Calculated properties

When PrNiSi (space group P4/nmm, #129) is calculated with HSE06 hybrid DFT, the average DOS within approximately ±0.2 eV of the Fermi level is 0.547 states/eV per atom, the spin polarization around the Fermi energy is 22.48 % and the highest spin magnetic moment among all atomic sites is 2.055 Bohr magnetons.

When AgAlS₂ (space group R3m, #160) is calculated with PBE0, the calculated Eg is 3.39 eV. Measurements on AgAlS2 (I-42d) find a band gap of 3.13 eV (single crystal, room-temperature gap).

We ran HISS on BaAlGaPo₄ (space group I222, #23) and found that its calculated minimum direct band gap is 1.727 eV.

When AlHfTaO₆ (space group P4₂nm, #102) is calculated with r2SCAN meta-GGA, the E_form is -3.36 eV per atom.